HSE12 gives NbCu3Al (space group Cmcm) a DOS within ~0.2 eV of EF of 0.321 states/eV per atom. AM05 gives LaAu2Li2 (space group I4/mmm) a DOS within ~0.2 eV of EF of 0.461 states/eV per atom. r2SCAN predicts that stannite Cu2CdGeTe4 (+2% uniaxial strain along [001]) has a total energy per atom referenced to zero strain of 1.292 meV/atom and a uniaxial stress (+ tensile, − compressive) of 0.766 GPa. HSE06 gives Hf2NbAl (space group Cmcm) (-1% uniaxial strain along [001]) a calculated band-gap energy of 0.00 eV. r2SCAN+D3(BJ) gives 1T-NbSe2 a c13 of 14.33 GPa, a c33 of 49.97 GPa, a c44 of 16.82 GPa and a VRH Poisson's ratio of 0.218. MACE-MPA-0 (machine-learned potential) predicts that Mn3Fe4 (space group I4/mmm) (remark: without LO-TO splitting) has a highest phonon wavenumber at q = 0 (without LO–TO splitting) of 203 cm^-1. GLLB-SC predicts that ordered Cd0.5Hg0.25Zn0.25S (space group Pm) (+1.5% biaxial strain in the (001) plane) has a calculated direct gap Eg,dir of 1.721 eV. r2SCAN predicts that K2CaMnV2O8 (space group P-3m1) (remark: doubtful) has a hole effective mass mh* harmonically averaged over directions of 7.626 m_0. WC predicts that AgGe2As3 (space group Cc) (remark: doubtful: it includes the strain energy of another functional's geometry) has a formation energy of 0.09 eV/atom. RPA@r2SCAN predicts that beta-CuCNS (space group R3m) has a formation energy of 0.13 eV/atom. PBEsol predicts that Rh2Ga2Sn (space group P-3m1) has a c33 of 267.8 GPa, a c44 of 21.58 GPa, a VRH Poisson's ratio of 0.371, a longitudinal wave speed cL in a polycrystal of 4.534 km/s, a shear sound speed (polycrystalline) of 2.052 km/s and a Debye temperature from elastic wave velocities of 268.8 K. LDA gives beta-HgS (space group F-43m) (-3.6% uniaxial strain along [111]) a mean atomic volume of 24.0 Å³ per atom. Experimentally, unstrained HgS (F-43m) has a volume of 25.05 Å³/atom (diffraction). HSE06 predicts that LuAgMo2O8 (space group P-3m1) (at 15 GPa) has a mean atomic volume of 14.0 Å³ per atom. SevenNet-l3i5 (machine-learned potential) gives CrIr3 (space group P63/mmc) (+2.25% uniaxial strain along [0001]) a mean atomic volume of 14.0 Å³ per atom. MACE-MPA-0 (machine-learned potential) predicts that LiIr2AgO6 (space group R3) has a mean atomic volume of 11.0 Å³ per atom. PBEsol gives PbMgSSe (space group R3m) a calculated band-gap energy of 0.17 eV. HSE06 predicts that SrLa2Al2Ge4 (space group P-1) (P-1 order) (remark: doubtful: it includes the strain energy of another functional's geometry) has a formation energy of -0.65 eV/atom. mBJ gives YTaO4 (space group P-4m2) (remark: doubtful) a hole effective mass mh* harmonically averaged over directions of 1.532 m_0. r2SCAN predicts that TiCo4Pt (space group F-43m) (remark: doubtful) has a compression modulus of 208 GPa. PBEsol predicts that Ta5VCo10 (space group Immm) has a mean atomic volume of 12.4 Å³ per atom. r2SCAN predicts that Mg2NiLi (space group Fm-3m) has a mean atomic volume of 15.7 Å³ per atom. r2SCAN predicts that Sr3PbTi2O9 (space group P-3m1) has a calculated band-gap energy of 2.74 eV. PBEsol predicts that TaAg2 (space group Immm) (remark: doubtful) has a DOS within ~0.2 eV of EF of 0.363 states/eV per atom. r2SCAN gives HfZr2Ag (space group P4/mmm) (+2% biaxial strain in the (110) plane) a mean atomic volume of 21.7 Å³ per atom. PBEsol gives ScNiBi2 (space group P4/nmm) (at 0.5 GPa) a calculated band-gap energy of 0.00 eV. LDA+U gives NaPuCO5 (space group P63/mmc) (+2.4% biaxial strain in the (11-20) plane) a maximum local spin moment of 2.387 μ_B. non-SCC DFTB+LJ (tight binding) predicts that r-BN (space group R3m) (at 6 GPa) has a calculated direct gap Eg,dir of 4.000 eV. When BN (hexagonal (h-BN), P63/mmc) is measured, the smallest direct gap is 6.45 eV (film, doped, 300 K, photocurrent excitation spectroscopy). r2SCAN predicts that MoReSe4 (space group P-6m2) (remark: doubtful: it includes the strain energy of another functional's geometry) has a formation energy of -0.43 eV/atom. DD-RSH-CAM gives Cs2UO2Cl4 (space group C2/m) a calculated direct gap Eg,dir of 7.077 eV. PBEsol predicts that ordered CdSe0.75Te0.25 (space group Cm) has a conduction-band effective mass of 0.05 m_0. PBEsol gives Ca2BiI (space group R-3m) (P2/m order with 50% unlike pairs) an E − E(R-3m ordering) of 0.000 meV/atom. HSE06+D3(BJ) predicts that C54H58Ge2 (space group P-1) has a calculated band-gap energy of 1.13 eV.